First-principles data

Crystal & Symmetry & System & Functional & Remark & Atomic volume [Å^3/atom] & measured \\
\hline
Co$_{2}$Fe$_{5}$Pt & R3m, #160 & - & CHGNet 0.3.0 (machine-learned potential) & - & 12.1 & - \\
HfInPd$_{2}$ & P4/mmm, #123 & - & DFT-r2SCAN & - & 18.1 & - \\
Zn2GeSiAs4 & P1 & - & DFT-r2SCAN & - & 22.2 & - \\
HZO (HfZrO$_{4}$) & P$\bar{4}$m2, #115 & - & rev-vdW-DF2 & - & 11.2 & - \\
Ta$_{2}$TiW$_{4}$ & C2/m, #12 & - & DFT-PBEsol & - & 16.2 & - \\
GaMn$_{3}$ & P6$_{3}$/mmc, #194 & at 6 GPa & DFT-PBEsol & not the ground state & 11.0 & - \\
Ni4ZnGaN2 & P-6m2 & - & DFT-PBEsol & - & 10.4 & - \\
Nb6AgPd3 & Amm2 & - & DFT-r2SCAN & - & 17.0 & - \\
CsPZn & P$\bar{6}$m2, #187 & - & DFT-PBEsol & - & 27.3 & - \\
Ca2VCrF10 & P-1 & at 6 GPa & DFT-HSE06 & - & 12.9 & - \\
SnNBr & R-3m & - & rev-vdW-DF2 & - & 19.2 & - \\
C2H12Ga2N2 & P21/c & at 2 GPa & r²SCAN+rVV10 & - & 8.2 & - \\
Cl$_{4}$OTlW & C2/m, #12 & - & rev-vdW-DF2 & doubtful: the cells may be in different spin or electronic states, so their differences needn't come from the stated change & 23.1 & - \\
SrMoF6 & R-3m & - & DFT-r2SCAN & - & 13.6 & - \\
cubic BTO & - & - & DFT-PBEsol & - & 12.6 & volume 13.61 Å³/atom (diffraction) \\
C$_{2}$TaTi$_{2}$ & P6$_{3}$/mmc, #194 & - & MACE-MPA-0 (machine-learned potential) & - & 12.8 & - \\